Computed values

Task: estimate the GW (G0W0@r2SCAN) result for MoO3 (Cmcm) (+2% uniaxial strain along [100]).
Answer: calculated minimum direct band gap 1.462 eV
In experiments on MoO3 (orthorhombic alpha-MoO3, Pnma), the smallest direct gap is 3.2 eV (nanostructure, diffuse reflectance spectroscopy).

Task: estimate the HSE06+D3 result for C9H9NO2 (P-1) (-1.2% biaxial strain in the (001) plane).
Answer: calculated minimum direct band gap 4.086 eV, total energy per atom referenced to zero strain 0.273 meV atom⁻¹ and average in-plane stress (tensile positive) -0.325 GPa

Task: estimate the HSE result for NaSrPbNbO6 (F-43m).
Answer: calculated minimum direct band gap 3.509 eV

Task: estimate the optB88-vdW result for trigonal Pb3 S2 Te1 (P-3m1, #164).
Answer: calculated minimum direct band gap 0.572 eV

Task: estimate the DD-RSH-CAM result for tetragonal ordered Hf$_{0.25}$Zr$_{0.75}$O$_{2}$ (I-42m, #121) (-0.75% biaxial strain in the (100) plane).
Answer: calculated minimum direct band gap 6.817 eV and optical transition energy (median) 11.18 eV

Q: What does r2SCAN-L give for monoclinic Ag2 Cd1 Se3 Si1 Te1 (Cm, #8)?
A: The calculated minimum direct band gap is 0.608 eV.

Q: What does GGA-PBEsol give for orthorhombic I4 In3 Rb1 (Cmmm, #65)?
A: The calculated minimum direct band gap is 1.276 eV.

Q: What does B3PW91 give for tetragonal Ca1 Mg2 P2 (I4/mmm, #139)?
A: The calculated minimum direct band gap is 2.331 eV.

Q: What does GW (G0W0@r2SCAN) give for rhombohedral Al4 As4 S1 Zn1 (R3m, #160) (-2.4% biaxial strain in the (0001) plane)?
A: The calculated minimum direct band gap is 2.474 eV.

Task: estimate the HSE result for In2S3 (R-3c) (+0.5% uniaxial strain along [11-20]).
Answer: calculated minimum direct band gap 1.692 eV, total energy per atom referenced to zero strain 0.131 meV atom⁻¹ and uniaxial stress σ (positive in tension) 0.411 GPa
Experimentally, unstrained In2S3 (β, tetragonal, spinel type, I41/amd) has a smallest direct gap of 2.03 eV.

Task: estimate the r²SCAN result for Ti3Si4C7 (R3m) (at 3 GPa).
Answer: calculated minimum direct band gap 1.445 eV

Q: What does HSE12s give for palmierite-type Ba$_{3}$Nb$_{2}$O$_{8}$?
A: The calculated minimum direct band gap is 6.468 eV.